Calculated properties

Calculations on tetragonal Al2GeS (I-42d, tetragonal) (-0.5% (110) biaxial strain) with DFT (r2SCAN) yield a lowest optical phonon at the zone centre (negative if imaginary) of 103.2 cm⁻¹. With PBEsol+DMFT, we obtain for Ti2AlN (P63/mmc) (-1% biaxial strain in the (0001) plane) a largest lasting moment of a d shell in the paramagnet of 0.099 μB, a largest instantaneous moment of a d shell of 1.552 μB and a mass enhancement of the quasiparticles of 1.160. Calculations on monoclinic Sr2CaMoO6 (strontium calcium molybdenum oxide) (C2/m, monoclinic) with HISS yield a calculated band gap of 4.5 eV. When Sr2CaMoO6 (P21/c) is measured, the optical gap is 2.7 eV (at room temperature, from the onset of optical absorption). Calculations on Cd3SnSe2Te2 (Fmm2) with MACE-MPA-0 (machine-learned potential) yield a formation energy of -0.4 eV/atom. Calculations on rhombohedral intermetallic Ba2LaPt3Sn3 (R32, rhombohedral) with LAK yield a formation energy of -0.9 eV/atom. With DFT (r2SCAN), we obtain for triclinic NaAlSnTe3Se (P1, triclinic) a highest zone-centre vibration of the computed cell of 354.8 cm⁻¹ and an energy of mixing from NaAlSnSe4 and NaAlSnTe4 in the I-4 structure of 2.535 meV/atom. Calculations on monoclinic zinc molybdenum oxide (ZnMoO4) (P2/c, monoclinic) (+3% strain along the [001] axis, no transverse cell relaxation) with DFT (r2SCAN) (remark: without LO-TO splitting) yield a highest zone-center phonon of 866 cm-1. Experimentally, unstrained ZnMoO4 (P2/c) has a highest zone-centre phonon of 878 cm⁻¹ (powder, FT-Raman). Calculations on monoclinic intermetallic Pb7Sn3 (C2/m, monoclinic) (-1% (001) biaxial strain) with hybrid DFT (HSE06) yield a density of states within about 0.2 eV of the Fermi level of 0.456 states/eV per atom, an energy relative to the unstrained cell of 1.365 meV/atom and a mean in-plane stress, positive in tension of -0.701 GPa. Calculations on InAl2PN2 (P3m1) with PET-MAD-S 1.6 (machine-learned potential) yield a lowest optical phonon at the zone centre (negative if imaginary) of 86.41 cm⁻¹. Calculations on FrScSe2 (R-3m) with DFT (r2SCAN) yield a static dielectric constant of 15. Calculations on monoclinic Zn3HfTi2N6 (zinc hafnium titanium nitride) (C2/m, monoclinic) with LAK (remark: doubtful: it includes the strain energy of another functional's geometry) yield a formation energy of -1.0 eV/atom. With hybrid DFT (HSE06), we obtain for hexagonal intermetallic Zr2AgAuZn2 (P-6m2, hexagonal) (remark: without LO-TO splitting) a highest zone-center phonon of 234 cm-1. Calculations on tetragonal intermetallic BaSr2Cu (P4mm, tetragonal) with OFR2 (remark: doubtful) yield a mean Fermi velocity of 2.617 10⁵ m/s. Calculations on trigonal TiMoS2Te2 (P3m1, trigonal) with rVV10 yield a volume of 23 Å³/atom. With PET-MAD-S 1.6 (machine-learned potential), we obtain for trigonal In5AlP4As2 (P3m1, trigonal) (+1.6% (0001) biaxial strain) (remark: without LO-TO splitting) a highest zone-center phonon of 418 cm-1. Calculations on La3Rh2In3 (P-62m) with MS2 yield a formation energy of -0.6 eV/atom. With DFT (LDA), we obtain for orthorhombic Mg2Cd3O5 (magnesium cadmium oxide) (Imm2, orthorhombic) a formation energy of -1.7 eV/atom. Calculations on cubic intermetallic In3Ga (Pm-3m, cubic) with PET-OMAD-S (machine-learned potential) yield a shear modulus (Hill average) of 6.49 GPa, a Young's modulus (Hill average) of 18.61 GPa, an elastic constant C11 of 49.34 GPa, an elastic constant C12 of 44.82 GPa, an elastic constant C44 of 12.70 GPa and a Poisson's ratio (Hill average) of 0.433. With DFT-PBEsol, we obtain for Si3Ge11 (R3m) (remark: doubtful) an electron effective mass of 0.05 m_e. With rVV10, we obtain for triclinic CaReBr5Cl (P1, triclinic) (remark: not the ground state; without LO-TO splitting) a highest zone-center phonon of 275 cm-1. Calculations on cubic intermetallic Ti6PdPb (Pm-3, cubic) with DFT (LDA) yield a volume of 16 Å³/atom. Calculations on orthorhombic Ca2MgAsSb (Cmc21, orthorhombic) with DFT (LDA) yield a volume of 26 Å³/atom. Calculations on monoclinic HfW2MoSi4 (hafnium tungsten molybdenum silicide) (Pm, monoclinic) with DFT (r2SCAN) yield a density of states within about 0.2 eV of the Fermi level of 0.413 states/eV per atom. With DFT-PBEsol, we obtain for rhombohedral MgCd2InPd6Si2 (R3m, rhombohedral) a density of states within about 0.4 eV of the Fermi level of 0.362 states/eV per atom, a shear modulus (Hill average) of 46.70 GPa, a Young's modulus (Hill average) of 126.4 GPa, an elastic constant C11 of 202.2 GPa, an elastic constant C12 of 107.1 GPa and an elastic constant C13 of 106.6 GPa. Calculations on cubic Mn2CoGe (manganese cobalt germanide) (F-43m, cubic) (-1% (001) biaxial strain) with DFT (r2SCAN) (remark: doubtful: the run may have ended in a false, metastable or unconverged electronic or spin state) yield a density of states within about 0.2 eV of the Fermi level of 0.448 states/eV per atom, a mean Fermi velocity of 4.293 10⁵ m/s, a spin polarisation near the Fermi level of -16.95 %, a largest spin moment on one atom of 3.839 μB, an energy relative to the unstrained cell of 0.045 meV/atom and a mean in-plane stress, positive in tension of 0.013 GPa. Calculations on tetragonal intermetallic NbRuNiAl (I-4m2, tetragonal) (at 4 GPa) with PET-OMat-S (machine-learned potential) (remark: without LO-TO splitting) yield a highest zone-center phonon of 333 cm-1. With hybrid DFT (HSE06), we obtain for monoclinic Ni4LiSb (nickel lithium antimonide) (C2/m, monoclinic) a formation energy of -0.1 eV/atom. With MACE-MPA-0 (machine-learned potential), we obtain for hexagonal Ni2GaSi (nickel gallium silicide) (P63/mmc, hexagonal) a shear modulus (Hill average) of 31.09 GPa, a Young's modulus (Hill average) of 87.33 GPa, an elastic constant C11 of 235.7 GPa, an elastic constant C12 of 101.9 GPa, an elastic constant C13 of 92.33 GPa and an elastic constant C33 of 338.4 GPa. With RS-DDH, we obtain for tetragonal PoGa2S4 (I4/m, tetragonal) (biaxially strained by +3.6% in the (001) plane, cell otherwise fixed) a calculated smallest direct gap of 2.897 eV. With GFN1-xTB (tight binding), we obtain for orthorhombic Al3GaP2As2 (Amm2, orthorhombic) (ε_[100] = -0.8%, uniaxial) a volume of 22 Å³/atom. With RS-DDH, we obtain for 4H-gallium monoselenide (ε_[11-20] = -2%, uniaxial) a calculated smallest direct gap of 2.093 eV. Experiment gives GaSe (P63mc) a band gap of 3.5 eV (film, 1 layer, 77 K, scanning tunnelling spectroscopy). With CHGNet 0.3.0 (machine-learned potential), we obtain for VIr3 (Pm-3m) (remark: without LO-TO splitting) a highest zone-center phonon of 170 cm-1.